According to r2SCAN, ScGaAl$_2$N$_4$ in Pmm2 (+1% biaxial strain parallel to (001)) has a strain energy E$_s$ of 1.533 meV per atom and a half-trace of the in-plane stress tensor (compression negative) of 2.082 GPa.
At the r2SCAN level, W$_2$B in I4/mcm (+0.75% biaxial strain parallel to (110)) shows a volume per atom of 12.4 A^3/atom. Experimentally, unstrained W2B (I4/mcm) has a volume of 12.26 Å³/atom (diffraction).